Calculated properties

We ran PET-OMAD-S+D3(BJ) (machine-learned potential) on In4Al2B2Sb3As5 in P1 and found that its aggregate shear-wave velocity V_S is 2.240 km s⁻¹ and its θ_D^el is 258.9 K.

When tetragonal PbVO3 is calculated with DFT-PBEsol (remark: doubtful: the gap is so narrow that the bands may be inverted), the hole effective mass m_h* harmonically averaged over directions is 3.960 m_e.

We ran vdW-DF on KYAg10 in P6/mmm (+1.6% uniaxial strain along [1-100], other dimensions held) and found that its electronic DOS in a window of about ±0.4 eV centered on the Fermi energy is 0.418 states/eV per atom.

When Mg3Zn4O7 in R3m is calculated with SevenNet-l3i5 (machine-learned potential), the volume is 12.3 Å³/atom.

When an atomically thin sheet of MgCuClBr3 is calculated with HSE03, the highest spin magnetic moment among all atomic sites is 0.571 μ_B.

We ran MACE-MPA-0+D3(BJ) (machine-learned potential) on In2PN in P-4m2 and found that its formation energy per atom is 0.00 eV atom⁻¹.

We ran DFT-PBE on AgCu3Ni2Sn2 in No. 38 (under biaxial strain of +3% in the (010) plane) and found that its electronic DOS in a window of about ±0.2 eV centered on the Fermi energy is 0.476 states/eV per atom, its strain energy is 12.64 meV per atom and its mean in-plane stress (negative in compression) is 4.595 GPa.

When BiLaO3 in No. 161 is calculated with DFT (LDA) (remark: doubtful: it includes the strain energy of another functional's geometry), the formation energy per atom is -2.61 eV atom⁻¹.

We ran LDA (VWN) on SnCdSTe in R3m (on the lattice of SnGeSTe) (remark: doubtful) and found that its electronic DOS in a window of about ±0.2 eV centered on the Fermi energy is 0.126 states/eV per atom.

When an atomically thin sheet of HfZrTaSe6 (both in-plane lattice constants changed by +0.75%) is calculated with DFT-PBE, the workfunction is 4.98 eV.

When Ga3Al in No. 123 is calculated with DFT (r2SCAN) (remark: doubtful), the average electron speed at the Fermi level is 12.32 10⁵ m/s.

We ran DFT-PBEsol on In2Ga2Al3As7 in I-4m2 (on the lattice of In2Ga2Al3P7) and found that its average nearest-neighbour interatomic distance is 2.393 Å and its average As-site bond length (4 nearest neighbors) is 2.415 Å.

When CoNiSi4 in P4/mmm (at 3 GPa) is calculated with DFT (LDA), the lowest zone-center optical phonon frequency (negative if imaginary) is 191.4 cm-1.

We ran MACE-MPA-0 (machine-learned potential) on SnPbGe2 in P-4m2 and found that its bulk modulus B_0 is 36 GPa.

We ran PET-MAD-S 1.6 (machine-learned potential) on beta-lithium metatitanate in No. 15 (under biaxial strain of +2% in the (100) plane) and found that its volume is 9.0 Å³/atom. Experimentally, unstrained Li2TiO3 (C2/c) has a volume of 8.86 Å³/atom (diffraction).

We ran DFT-PBEsol on Ti2WN3 in No. 164 and found that its volume is 9.5 Å³/atom.